Computed values

* orthorhombic Ni2In3Sb (Fmm2, #42): r²SCAN a 5.465 Å, lattice parameter b 8.841 Å, length of lattice vector c 9.206 Å, mass density 8.715 g/cm^3, avg. NN distance rNN 2.723 Å, mean Sb–neighbor distance (15 nearest neighbors) 3.168 Å
* LaCu4AsP2 (P4/nmm), neutral La vacancy, 32-atom cell: GGA-PBEsol DOS within ~0.4 eV of EF 0.282 states/eV per atom
* B33 HfPt (Cmcm), neutral Pt vacancy, 24-atom cell: optB88-vdW DOS within ~0.4 eV of EF 0.591 states/eV per atom
* MgLaRh4 (F-43m), neutral Mg-on-La antisite, 24-atom cell, from the pure elements: GGA-PBEsol formation energy E_f 1.30 eV
* monoclinic InGa3Al4As8 (C2, #5): CAM-B3LYP calculated widest band gap in the vicinity of the Fermi level 4.162 eV, calculated E_gap (HOMO-LUMO) 4.162 eV
* Ba2TaN3 (C2/c): GGA-PBEsol volume 19.7 Å^3/atom
* monoclinic ZrWMoS6 (Cm, #8), two-dimensional crystal, 2L: HSE06+D3 calculated Eg^dir 0.925 eV
* rhombohedral bismuth(III) telluride (R3m, #160), two-dimensional crystal, 3L: LDA (remark: doubtful) E_vac − E_CBM 4.79 eV [experiment: Bi2Te3 (R-3m): electron affinity = 5.2 eV]
* tetragonal Hf2IrNi3Si4 (P-4m2, #115), cobalt dopant on a nickel site (8-fold site), on 1 of 12 sublattice sites: HSE06 substitution energy 0.20 eV
* SrMg2Zn2In2 (R-3m), (11-20) surface, 4.6 Å film: HSE06 (remark: doubtful) DOS within ~0.2 eV of EF 0.508 states/eV per atom
* tetragonal RuRhPt6 (P4/mmm, #123), neutral rhodium vacancy, 32-atom supercell, elemental reference states: PET-OMAD-S (machine-learned potential) formation energy E_f 0.87 eV
* SrInAlTe4, (100)-oriented film, ~12 Å thick, indexed on the ordered crystal's axes, outermost Te replaced by Se: LDA calculated Eg^dir 1.315 eV
* tetragonal CaAg2Zn2 (I4/mmm, #139), (100) surface, thickness t = 8.3 Å: HSE06 calculated bandgap energy 0.00 eV
* tetragonal Ca2RuPt3Si4 (P-4m2, #115): r²SCAN DOS within ~0.4 eV of EF 0.354 states/eV per atom
* RhAsP (P21): GGA-PBEsol (remark: doubtful) CBM effective mass 1.18 mₑ
* cubic YbGa (Pm-3m, #221), (110) surface, thickness t = 10.0 Å: r²SCAN (remark: doubtful: two programs disagree under PBEsol) DOS within ~0.2 eV of EF 0.526 states/eV per atom
* Cd5SSe4 (C2/m): PET-MAD-S 1.6 (machine-learned potential) heat of formation -0.68 eV atom⁻¹
* monoclinic vanadium(V) oxide (C2/m, #12), two-dimensional crystal, 1 monolayer: HSE06+D3 calculated bandgap energy 3.66 eV [experiment: bulk V2O5 (orthorhombic layered (Pmmn)): optical gap = 2.24 eV (optical transmission)]
* hexagonal Mg3Sc3Rh2 (P-62m, #189), hafnium dopant on a scandium site, on 1 of 9 sublattice sites: BEEF-vdW DOS within ~0.4 eV of EF 0.760 states/eV per atom
* Mg2Sc2Zr, (001)-oriented film, ~11 Å thick, indexed on the ordered crystal's axes, outermost Mg replaced by Ag: GGA-PBEsol avg. NN distance rNN 2.969 Å, out-of-plane distance between the outermost atoms 8.033 Å, separation between a replacement atom and the closest atom in the rest of the thin film 2.923 Å
* tetragonal La2Pd3AuAs4 (P-4m2, #115), neutral lanthanum vacancy, 30-site supercell: HSE06 DOS within ~0.4 eV of EF 0.302 states/eV per atom
* tetragonal KTaN2 (I-42d, #122): GGA-PBEsol volume 18.1 Å^3/atom
* orthorhombic yttrium scandate (Pmn21, #31): GGA-PBEsol bulk modulus 159 GPa
* tetragonal Hf2Pt9Zn (P4/mmm, #123), palladium dopant on a platinum site (site 2 of 4), on 1 of 18 sublattice sites: PET-OMat-S (machine-learned potential) substitution energy 0.21 eV
* monoclinic Li6P2Te7Se (Pm, #6): GGA-PBEsol average Se nearest-neighbor distance 2.249 Å, average Te nearest-neighbor distance 2.462 Å
* rhombohedral Pb2ZrSnO6 (R3, #146): HSE06 Voigt–Reuss–Hill shear modulus 69.32 GPa, aggregate Young's modulus Y (VRH) 170.9 GPa, energy of mixing ΔE_mix (reference states: PbSnO3 and PbZrO3, both in space group R3c) -15.75 meV/atom, Hill-averaged Poisson ratio 0.233, longitudinal sound velocity vl (polycrystalline) 4.835 km s⁻¹, polycrystalline shear wave velocity 2.853 km s⁻¹
* trigonal Co2Ag3Cu (P3m1, #156), (11-20) surface, thickness t = 8.1 Å: BEEF-vdW DOS within ~0.2 eV of EF 0.750 states/eV per atom, electron spin polarization in an energy window around EF -57.87 %, largest on-site spin moment 1.765 μB
* Ba2EuReO6 (Fm-3m): GGA-PBEsol (remark: not the ground state) volume 14.9 Å^3/atom
* tetragonal TiRh2Si (I4/mmm, #139), (100) surface, thickness t = 7.8 Å: HSE12s+SOC E_vac − EF 4.16 eV
* Cd7Se2Te5 (R3m), Au substituting for Cd (site 4 of 7), 1 in 21: AM05 (remark: doubtful: it includes the strain energy of another functional's geometry) substitution energy 2.16 eV
* AuSn2Sb (R-3m), (10-10) surface, 6.1 Å film: MACE-MPA-0 (machine-learned potential) surface energy γ 0.39 J m⁻²
* Sr3Mg2Au3Sn (Amm2), (010) surface, 20.2 Å film: HSE12s calculated bandgap energy 0.00 eV